Crystal & Space group & System & Functional & Remark & Highest zone-center phonon frequency [cm-1] & observed \\
\hline
Al₄N₃P & Pm, #6 & under biaxial strain of +3% in the (001) plane, other dimensions fixed & HSE06 hybrid DFT & without LO-TO splitting & 689 & - \\
Co₂NiGe₂ & R3m, #160 & at 8 GPa & MACE-MPA-0 (machine-learned potential) & without LO-TO splitting & 277 & - \\
open-framework Si (Si24) & - & - & GFN1-xTB (tight binding) & without LO-TO splitting & 478 & Si (diamond cubic, Fd-3m): highest zone-centre phonon 520 cm⁻¹ (single crystal, micro-Raman) \\
Sn3Ge8Si & P3m1 & +4.5% shear strain between [11-20] and [0001] & DFT (PBEsol) & without LO-TO splitting & 358 & - \\
Y2CuZnAs2O2 & P-4m2 & +1.6% biaxial strain in the (110) plane & HSE06 hybrid DFT & without LO-TO splitting & 541 & - \\
Hg6S2Te3Se & Cm & on the lattice of Cd6S2Te3Se & PET-MAD-S 1.6 (machine-learned potential) & without LO-TO splitting & 248 & - \\
Nb₂Pd₂LiAg & Amm2, #38 & using the Zr₂Pd₂LiAg cell parameters & MACE-MPA-0 (machine-learned potential) & without LO-TO splitting & 382 & - \\
Ge₄Se₂STe & Cmmm, #65 & - & r2SCAN meta-GGA & without LO-TO splitting & 181 & - \\
A15 Cr₃Si & - & (110) plane strained biaxially by -1.2% & PET-OMat-S (machine-learned potential) & without LO-TO splitting & 444 & - \\
LiVF₆ & C2/m, #12 & under uniaxial strain of +2.4% in the [001] direction & r2SCAN meta-GGA & without LO-TO splitting & 688 & - \\
CdZn₃Se₂Te₂ & R3m, #160 & - & DFT (PBEsol) & without LO-TO splitting & 222 & - \\
CdZn₃SnO₆ & R3m, #160 & - & SevenNet-0+D3(BJ) (machine-learned potential) & without LO-TO splitting & 578 & - \\
Na₃MoO₃F₃ & R3, #146 & (0001) plane strained biaxially by -4.5% & DFT (PBEsol) & without LO-TO splitting & 919 & - \\
RbC₂N₂Br & C2/m, #12 & (001) plane strained biaxially by -2.25% & DFT (PBEsol) & without LO-TO splitting & 2140 & - \\
BaPt2As & I-42d & - & HSE06 hybrid DFT & without LO-TO splitting & 316 & - \\
MgIn₃O & Pm3̄m, #221 & using the MgY₃O cell parameters & MACE-MPA-0 (machine-learned potential) & without LO-TO splitting & 123 & - \\